Q: What does r²SCAN give for IrNiF6 (R-3, #148)?
A: The largest atomic moment is 1.73 μB, the magnetisation is 0.36 T and the lead of parallel spins over the best other order is 7 meV per magnetic atom.

Task: estimate the r²SCAN result for MnMg4B10 (P6/mmm, #191) (remark: the magnetic order is undecided).
Answer: largest atomic moment 3.12 μB, magnetisation 0.00 T, size of the spin polarisation at Fermi level 0.00 % and lead of parallel spins over the best other order -3 meV per magnetic atom

Task: estimate the r²SCAN+U result for Mn4Cu3SrO12 (Im-3, #204).
Answer: largest atomic moment 2.61 μB, magnetisation 0.55 T and lead of parallel spins over the best other order -60 meV per magnetic atom

Q: What does r²SCAN+U give for VLiF5 (C2/c, #15) (remark: the magnetic order is undecided)?
A: The largest atomic moment is 0.77 μB, the magnetisation is 0.14 T and the lead of parallel spins over the best other order is 0.0 meV per magnetic atom.

Q: What does r²SCAN+U give for Bi17W3O33 (P1) (remark: the magnetic order is undecided)?
A: The largest atomic moment is 0.35 μB, the magnetisation is 0.01 T and the lead of parallel spins over the best other order is 0.0 meV per magnetic atom.

Q: What does r²SCAN+rVV10 give for MgHo2 (I4/mmm, #139) (remark: 4f moments left out)?
A: The largest atomic moment is 0.26 μB, the magnetisation is 0.14 T and the size of the spin polarisation at Fermi level is 18 %.

Q: What does r²SCAN give for ferrous aluminate (Fd-3m, #227)?
A: The largest atomic moment is 3.24 μB, the magnetisation is 0.00 T and the lead of parallel spins over the best other order is -25 meV per magnetic atom.

Task: estimate the r²SCAN result for RhFe4Ge (P4/mmm, #123) (remark: the magnetic order is undecided).
Answer: largest atomic moment 3.13 μB, magnetisation 0.00 T, size of the spin polarisation at Fermi level 0.00 % and lead of parallel spins over the best other order -1 meV per magnetic atom

Task: estimate the r²SCAN+rVV10 result for MoLuO4 (C2/c, #15).
Answer: largest atomic moment 0.45 μB, magnetisation 0.00 T and lead of parallel spins over the best other order -2 meV per magnetic atom

Task: estimate the r²SCAN result for Cr2BaO4 (Pmmn, #59).
Answer: largest atomic moment 2.38 μB, magnetisation 0.00 T and lead of parallel spins over the best other order -35 meV per magnetic atom

Q: What does r²SCAN give for In6CoO12 (R-3, #148)?
A: The largest atomic moment is 1.71 μB, the magnetisation is 0.16 T and the lead of parallel spins over the best other order is 8 meV per magnetic atom.

Q: What does r²SCAN give for MnZn2 (I41/amd)?
A: The largest atomic moment is 3.55 μB, the magnetisation is 0.00 T, the size of the spin polarisation at Fermi level is 0.00 % and the lead of parallel spins over the best other order is -10 meV per magnetic atom.

Task: estimate the r²SCAN result for AlFe4 (I4/m, #87).
Answer: largest atomic moment 2.64 μB, magnetisation 1.91 T, size of the spin polarisation at Fermi level 33 % and lead of parallel spins over the best other order 91 meV per magnetic atom

Task: estimate the r²SCAN result for CoFeSi (C2/m, #12) (remark: the magnetic order is undecided).
Answer: largest atomic moment 2.91 μB, magnetisation 0.00 T and size of the spin polarisation at Fermi level 0.00 %

Q: What does r²SCAN give for Mn7Co (Im-3m)?
A: The largest atomic moment is 3.70 μB, the magnetisation is 0.60 T, the size of the spin polarisation at Fermi level is 19 % and the lead of parallel spins over the best other order is -199 meV per magnetic atom.

Task: estimate the r²SCAN+U+rVV10 result for gadolinium molybdate (C2/c, #15) (remark: the magnetic order is undecided).
Answer: largest atomic moment 6.88 μB, magnetisation 0.71 T and lead of parallel spins over the best other order 0.0 meV per magnetic atom

Q: What does r²SCAN+rVV10 give for Mn5C2 (C2/c)?
A: The largest atomic moment is 2.96 μB, the magnetisation is 0.21 T, the size of the spin polarisation at Fermi level is 12 % and the lead of parallel spins over the best other order is -98 meV per magnetic atom.

Q: What does r²SCAN give for Gd3AsO7 (Pnma, #62) (remark: the magnetic order is undecided)?
A: The largest atomic moment is 6.86 μB, the magnetisation is 0.00 T and the lead of parallel spins over the best other order is -3 meV per magnetic atom.

Q: What does r²SCAN+U give for Ti2Si2O7 (C2/m, #12)?
A: The largest atomic moment is 0.73 μB, the magnetisation is 0.00 T and the lead of parallel spins over the best other order is -10 meV per magnetic atom.

Task: estimate the r²SCAN result for Fe2ZnCu6Si3S12 (I-4, #82).
Answer: largest atomic moment 3.20 μB, magnetisation 0.00 T and lead of parallel spins over the best other order -3 meV per magnetic atom

Task: estimate the r²SCAN+rVV10 result for Co3TaSc2 (P-3m1, #164).
Answer: largest atomic moment 1.28 μB, magnetisation 0.28 T, size of the spin polarisation at Fermi level 67 % and lead of parallel spins over the best other order 84 meV per magnetic atom

Q: What does r²SCAN give for Co3Se8 (R-3, #148)?
A: The largest atomic moment is 0.52 μB, the magnetisation is 0.06 T, the size of the spin polarisation at Fermi level is 100 % and the lead of parallel spins over the best other order is 7 meV per magnetic atom.

Task: estimate the r²SCAN+rVV10 result for CoSeI (Pmmn, #59) (remark: the magnetic order is undecided).
Answer: largest atomic moment 0.22 μB, magnetisation 0.01 T and lead of parallel spins over the best other order 1 meV per magnetic atom

Q: What does r²SCAN+U give for Bi2FeO6 (P321) (remark: the magnetic order is undecided)?
A: The largest atomic moment is 3.98 μB, the magnetisation is 0.00 T, the size of the spin polarisation at Fermi level is 10 % and the lead of parallel spins over the best other order is -13 meV per magnetic atom.

Task: estimate the r²SCAN result for fcc nickel.
Answer: largest atomic moment 0.82 μB, magnetisation 0.83 T, size of the spin polarisation at Fermi level 76 % and lead of parallel spins over the best other order 92 meV per magnetic atom
Measurements on it find an ordered moment of 0.6 μB (for Ni, reduced to saturation at 0 K) and a saturation magnetisation of 0.61 T (cubic, 298 K).

Q: What does r²SCAN give for Pd9Mn2Sb (P4/mmm, #123)?
A: The largest atomic moment is 4.18 μB, the magnetisation is 0.61 T, the size of the spin polarisation at Fermi level is 20 % and the lead of parallel spins over the best other order is 5 meV per magnetic atom.

Task: estimate the r²SCAN result for V2Ti3Si3 (P6_3/mcm, #193).
Answer: largest atomic moment 0.73 μB, magnetisation 0.00 T, size of the spin polarisation at Fermi level 0.00 % and lead of parallel spins over the best other order -16 meV per magnetic atom

Task: estimate the r²SCAN result for NiMnO3H (Cmc2_1, #36).
Answer: largest atomic moment 3.19 μB, magnetisation 0.00 T and lead of parallel spins over the best other order -75 meV per magnetic atom

Task: estimate the r²SCAN+U result for Mn12Cu5Li7O32 (R3, #146).
Answer: largest atomic moment 2.66 μB, magnetisation 0.69 T, size of the spin polarisation at Fermi level 100 % and lead of parallel spins over the best other order -26 meV per magnetic atom

Q: What does r²SCAN give for NiFeS4 (P21/c)?
A: The largest atomic moment is 1.23 μB, the magnetisation is 0.00 T and the lead of parallel spins over the best other order is -60 meV per magnetic atom.

Task: estimate the r²SCAN result for AuCo2Dy5 (I4/mcm, #140) (remark: 4f moments left out).
Answer: largest atomic moment 1.02 μB, magnetisation 0.00 T, size of the spin polarisation at Fermi level 0.00 % and lead of parallel spins over the best other order -20 meV per magnetic atom

Task: estimate the r²SCAN result for TbMn4Al8 (I4/mmm) (remark: 4f moments left out).
Answer: largest atomic moment 2.76 μB, magnetisation 0.00 T, size of the spin polarisation at Fermi level 0.00 % and lead of parallel spins over the best other order -21 meV per magnetic atom